Pu3Pd4 (R-3): theory against experiment

Volume
- calculated, r²SCAN: 21.53 Å³/atom
- experiment: 21.09 Å³/atom (diffraction)